{"compound": "InSe", "space_group": "I4/mmm", "system": "-2% biaxial strain in the (110) plane", "method": "PET-MAD-S 1.6 (machine-learned potential)", "volume [Å³/atom]": 24}
{"compound": "ordered Ga0.2Al0.8P0.2Sb0.8", "space_group": "R3m", "method": "MACE-MPA-0 (machine-learned potential)", "volume [Å³/atom]": 28}
{"compound": "Cu2ZnGeS4", "space_group": "Aem2", "method": "r²SCAN", "volume [Å³/atom]": 19}
{"compound": "UFe3B2", "space_group": "P6/mmm", "system": "+1.5% biaxial strain in the (0001) plane", "measured": "unstrained UFe3B2 (P6/mmm): volume = 11.04 Å³/atom (diffraction)", "method": "PBEsol+SOC", "volume [Å³/atom]": 10}
{"compound": "Ge2Te3", "space_group": "P-31m", "system": "+1% axial strain in the [0001] direction", "method": "rev-vdW-DF2", "volume [Å³/atom]": 30}
{"compound": "Y2Cu4Sb5", "space_group": "I4/mmm", "method": "r²SCAN", "volume [Å³/atom]": 22}
{"compound": "CaZn2O3", "space_group": "Immm", "system": "at 15 GPa", "method": "r²SCAN", "volume [Å³/atom]": 10}
{"compound": "CdGeO3", "space_group": "R-3c", "measured": "CdGeO3 (C2/c): volume = 13.41 Å³/atom (diffraction)", "method": "PBEsol", "volume [Å³/atom]": 10}
{"compound": "chalcopyrite AgAlSe2", "measured": "volume = 23.83 Å³/atom (diffraction)", "method": "r²SCAN", "volume [Å³/atom]": 25}
{"compound": "RbRhS2", "space_group": "R-3m", "method": "r²SCAN", "volume [Å³/atom]": 21}
{"compound": "CaAgAs", "space_group": "P-6m2", "measured": "CaAgAs (P-62m): volume = 21.32 Å³/atom (diffraction)", "method": "MS-PBEl", "volume [Å³/atom]": 23}
{"compound": "CuNCO", "space_group": "Cm", "system": "+2.4% axial strain in the [010] direction", "method": "PBEsol", "volume [Å³/atom]": 14}